Calculated properties

[r2SCAN+rVV10] orthorhombic BeBrF [Cmc2₁]: atomic volume = 19 Å3/atom
[r²SCAN] MgZrF6 [Cmcm]: net spin moment = 0.0 μB per atom
[PBE] SiH [P-3m1]: ΔEf = 0.0 eV per atom
[r²SCAN] rhombohedral GaIn₂MnO₆ [R3m]: max. atomic moment = 3.09 μ_B, μ_0M_s = 0.00 T, energetic preference for ferromagnetism over the lowest-lying alternative ordering = -73.6 meV per magnetic atom
[r²SCAN] orthorhombic FeMnS₂ [Pccm]: ΔEf = -0.7 eV per atom
[r²SCAN] trigonal BeLuLiAs₂ [P3m1]: bulk modulus B = 75 GPa
[an optimally tuned hybrid with spin-orbit coupling] tetragonal CuKO [I4/mmm]: computed band gap = 3.7 eV
[r²SCAN] trigonal Ca₂SbF₄ [P-3m1]: net spin moment = 0.0 μB per atom
[PBE] α-RuP₄: atomic volume = 16 Å3/atom; vs experiment: RuP4 (P-1): volume = 15.44 Å³/atom (diffraction)
[r2SCAN+rVV10] TlAsS2 [P-1], no spin: ΔEf = -0.3 eV per atom
[PBE] CO2 [I-42d]: density = 3.11 g/cc, signed distance to the hull of all other phases (positive above) = 493 meV atom⁻¹, atomization energy per atom = 5.56 eV per atom; vs experiment: CO2 (dry ice, Pa-3): density = 1560 kg/m³
[r²SCAN] rhombohedral W₂Sr₃O₉ [R-3m]: computed band gap = 3.0 eV
[r²SCAN] monoclinic MgSiO₄H₂ [Pm]: modulus of elasticity in shear = 120 GPa, Young's modulus of elasticity = 286 GPa
[r2SCAN+U] triclinic MoAlO₄ [P-1]: computed band gap = 1.5 eV
[PBEsol+DMFT at 600 K with a fixed double counting, paramagnetic] TiMnGe [P-62m], double counting: fixed, kelvin: 600: PM-state E_gap (DMFT) = 0.0 eV, DMFT long-time local moment along one axis in the paramagnetic state, maximum over sites = 2.1 μ_B, max. local √⟨m_z²⟩ (DMFT) = 2.77 μ_B
[r2SCAN+rVV10] orthorhombic CuBiSe₂ [Pnma]: bulk modulus B = 51 GPa
[RPBE against the same mixture] hexagonal CuSrAs [P6₃/mmc], compare: mixture: energy above the competing-phase mixture (RPBE) = -83 meV atom⁻¹
[r²SCAN] Heusler YPd2Pb [Fm-3m]: modulus of elasticity in shear = 24 GPa, Young's modulus of elasticity = 66 GPa
[r2SCAN+U] MnV2O6 [C2/m]: density = 2.49 g/cc, signed distance to the hull of all other phases (positive above) = 57 meV atom⁻¹
[HSE06] rhombohedral Cu₂Ba₅Sb₂Te₃ [R-3m]: computed band gap = 1.0 eV
[r²SCAN] tetragonal GaInPt [P4/nmm]: modulus of elasticity in shear = 25 GPa, Young's modulus of elasticity = 71 GPa
[r²SCAN] AgBrF4 [I4/mcm]: density = 4.82 g/cc, signed distance to the hull of all other phases (positive above) = 19 meV atom⁻¹, atomization energy per atom = 2.34 eV per atom
[r²SCAN] orthorhombic AcTlO₃ [Pnma]: ΔEf = -2.2 eV per atom
[r²SCAN] cubic InIrLi₂ [F-43m]: atomic volume = 15 Å3/atom; vs experiment: InIrLi2 (Fm-3m): volume = 17.01 Å³/atom (diffraction)